Computed values

α-silicon nitride, (11-20) biaxial strain, ε = +3% by GGA-PBEsol => strain energy Es 26.22 meV per atom, average in-plane stress (σxx + σyy)/2 (tensile > 0) 12.97 GPa
YGaAl3N5 (Imm2, #44) by PET-OMat-S (machine-learned potential) => atomic volume 12.2 Å3/atom
Al7P2As3Sb2 (R3m, #160) by HSE => atomic volume 23.9 Å3/atom
zinc-blende cadmium sulfide (F-43m, #216), (111) biaxial strain, ε = +2% by PET-MAD-S 1.6 (machine-learned potential) => atomic volume 25.9 Å3/atom [measured: unstrained CdS (F-43m): volume = 24.81 Å³/atom (diffraction)]
Na2WO4 (I-42m) by r²SCAN => computed electronic band gap 5.33 eV
Ba2PbGe (C2, #5) by HSE => near-Fermi-level density of states (DOS, window half-width ≈ 0.4 eV) 0.302 states/eV per atom
Pt2CdAl (P4/mmm, #123), same cell size and shape as Pt2CdZn by r2SCAN+D3(BJ)-ATM+SOC => near-Fermi-level density of states (DOS, window half-width ≈ 0.2 eV) 0.293 states/eV per atom, mean magnitude of the group velocity on the Fermi surface 7.105 10⁵ m/s
tungsten digermanide (I4/mmm, #139) by r²SCAN => atomic volume 15.1 Å3/atom
Y2ScRh3 (P4/mmm, #123) by GGA-PBEsol => compression modulus 131 GPa
VIr (Pm-3m) by LAK => net magnetic moment μ 0.96 μB/atom
In2Ga5P7 (R3m, #160) by HSE => computed electronic band gap 1.84 eV
La2PtAgZn4 (Amm2, #38) by HSE => near-Fermi-level density of states (DOS, window half-width ≈ 0.2 eV) 0.441 states/eV per atom